Calculated properties

[rev-vdW-DF2] orthorhombic iron disilicide: lattice constant a = 9.862 Å, lattice constant b = 7.749 Å, lattice constant c = 7.798 Å [measured: a = 9.877, b = 7.814, c = 7.83 Å (beta, orthorhombic, Cmce setting, powder XRD, on the paper's own axes)]
[OFR2] NaI (sodium iodide) [Fm-3m]: lattice constant a = 6.379 Å [measured: a = 6.473 Å]
[HSE06] rock-salt silver(I) fluoride [Fm-3m]: lattice constant a = 5.000 Å [measured: a = 4.92 Å (rocksalt, 298 K)]
[SCAN] PtCu3 [Pm-3m]: lattice constant a = 3.665 Å [measured: a = 3.682 Å (ordered Cu3Au type)]
[LDA] yttrium nickel silicide YNiSi₃ [Cmmm]: lattice constant a = 3.871 Å, lattice constant b = 20.706 Å, lattice constant c = 3.889 Å [measured: a = 3.93, b = 21.021, c = 3.96 Å (single crystal, single-crystal X-ray diffraction, on the paper's own axes)]
[OFR2] Tl4PbTe3 [I4/mcm]: lattice constant a = 8.816 Å, lattice constant c = 13.109 Å [measured: a = 8.841, c = 13.056 Å (tetragonal, X-ray diffraction)]
[PBEsol] Cs₂CdGe₃Se₈ [P2₁2₁2₁]: lattice constant a = 7.686 Å, lattice constant b = 12.641 Å, lattice constant c = 17.807 Å [measured: a = 7.705, b = 12.682, c = 17.821 Å (293 K, diffraction, on the paper's own axes)]
[vdW-DF-cx] Ce₃Ga₃Ge₂O₁₀S₃ [P-62c]: lattice constant a = 10.078 Å, lattice constant c = 7.348 Å
[PBEsol] L12 scandium trialuminide [Pm-3m]: lattice constant a = 4.072 Å [measured: a = 4.103 Å (L12 ordered cubic, 300 K)]
[HSE06] SiP₂O₇ (silicon pyrophosphate) [Pa-3]: lattice constant a = 7.671 Å [measured: a = 7.46 Å (cubic high-temperature form, X-ray powder diffraction)]
[r²SCAN] D024 ZrPd₃: lattice constant a = 5.643 Å, lattice constant c = 9.282 Å [measured: a = 5.623, c = 9.254 Å (TiNi3 type)]
[PBEsol] BaLa2ZnO5 [I4/mcm]: lattice constant a = 6.837 Å, lattice constant c = 11.515 Å [measured: a = 6.909, c = 11.591 Å (diffraction)]
[r²SCAN0] Ta₃N₅ (tantalum(V) nitride) [Cmcm]: lattice constant a = 3.852 Å, lattice constant b = 10.224 Å, lattice constant c = 10.258 Å [measured: a = 3.893, b = 10.264, c = 10.264 Å (diffraction, on the paper's own axes)]
[r²SCAN-L] marcasite-type osmium diantimonide: lattice constant a = 5.990 Å, lattice constant b = 6.757 Å, lattice constant c = 3.265 Å [measured: a = 5.941, b = 6.687, c = 3.211 Å (diffraction, on the paper's own axes)]
[rVV10] rock-salt AgCl [Fm-3m]: lattice constant a = 5.592 Å [measured: a = 5.549 Å (chlorargyrite)]
[optB86b-vdW] rutile MnF2 [P42/mnm]: lattice constant a = 4.880 Å, lattice constant c = 3.306 Å [measured: a = 4.873 Å (rutile)]
[vdW-DF-cx] C40 chromium disilicide [P6₂22]: lattice constant a = 4.384 Å, lattice constant c = 6.337 Å [measured: a = 4.431, c = 6.364 Å (single crystal, XRD)]
[optB88-vdW] double perovskite Ba2MgWO6 [Fm-3m]: lattice constant a = 8.137 Å [measured: a = 8.101 Å (single crystal, 100 K, single-crystal X-ray diffraction)]
[optB86b-vdW] K (potassium) [Im-3m]: lattice constant a = 5.196 Å [measured: a = 5.23 Å]
[r²SCAN] cesium antimonide Cs₂Sb [Pnma]: lattice constant a = 16.452 Å, lattice constant b = 6.465 Å, lattice constant c = 11.262 Å [measured: a = 15.985, b = 6.319, c = 10.995 Å (diffraction, on the paper's own axes)]
[rev-vdW-DF2] tetragonal cadmium phosphide: lattice constant a = 8.796 Å, lattice constant c = 12.353 Å [measured: a = 8.754, c = 12.267 Å (diffraction)]
[HSEsol] Co₂FeGa intermetallic [Fm-3m]: lattice constant a = 5.655 Å [measured: a = 5.737 Å (L2_1)]
[PBE] LaAu intermetallic [Pnma]: lattice constant a = 7.642 Å, lattice constant b = 4.899 Å, lattice constant c = 5.973 Å [measured: a = 7.605 Å (single crystal, 295 K, single-crystal X-ray diffraction, on the paper's own axes)]
[B3LYP] wolframite-type magnesium molybdate: lattice constant a = 4.714 Å, lattice constant b = 5.760 Å, lattice constant c = 4.913 Å, cell angle β = 90.13 degrees
[revPBE+D3] rock-salt NaCl [Fm-3m]: lattice constant a = 5.585 Å [measured: a = 5.64 Å (298 K)]
[RPBE] PdIn intermetallic [Pm-3m]: lattice constant a = 3.340 Å [measured: a = 3.243 Å]
[B3LYP] B2 ScIr: lattice constant a = 3.241 Å [measured: a = 3.205 Å (CsCl type)]
[PBEsol] antiferroelectric potassium cyanide: lattice constant a = 4.157 Å, lattice constant c = 5.269 Å [measured: a = 4.187 Å (45 K, time-of-flight neutron powder diffraction, on the paper's own axes)]
[RPBE] bütschliite K₂Ca(CO₃)₂: lattice constant a = 5.523 Å, lattice constant c = 19.509 Å [measured: a = 5.382, c = 18.156 Å (bütschliite)]
[PBEsol] YCd₄O(BO₃)₃ [Cm]: lattice constant a = 7.894 Å, lattice constant b = 15.667 Å, lattice constant c = 3.482 Å, cell angle β = 99.89 degrees
[r²SCAN] alpha-BaZn₂As₂: lattice constant a = 10.052 Å, lattice constant b = 4.255 Å, lattice constant c = 10.892 Å [measured: a = 10.01, b = 4.246, c = 10.91 Å (diffraction, on the paper's own axes)]
[r²SCAN] C15 ZrZn₂ [Fd-3m]: lattice constant a = 7.354 Å [measured: a = 7.41 Å (cubic)]